Calculated properties

According to r2SCAN, ZrTiB4 (P6/mmm) has a volume of 9.4 A^3/atom.

At the r2SCAN level, the strontium iodide SrI2 (#62) shows a volume of 43.9 A^3/atom. In experiments on SrI2 (Pnma), the volume is 42.38 Å³/atom (diffraction).

According to r2SCAN+rVV10, NaNbS6 (Cc) has a volume of 20.9 A^3/atom.

At the r2SCAN level, KBaAlH6 (F-43m) shows a volume of 13.7 A^3/atom.

At the r2SCAN level, B3 AlP shows a volume of 20.6 A^3/atom.

According to r2SCAN+rVV10, B3 CaTe has a volume of 43.7 A^3/atom. In experiments on CaTe (Fm-3m), the volume is 31.93 Å³/atom (diffraction).

According to r2SCAN, the Fe-Co compound Fe6Co (#166) has a volume of 11.5 A^3/atom.

According to r2SCAN, the Zr-Ti compound Zr4Ti3 (#176) has a volume of 20.8 A^3/atom.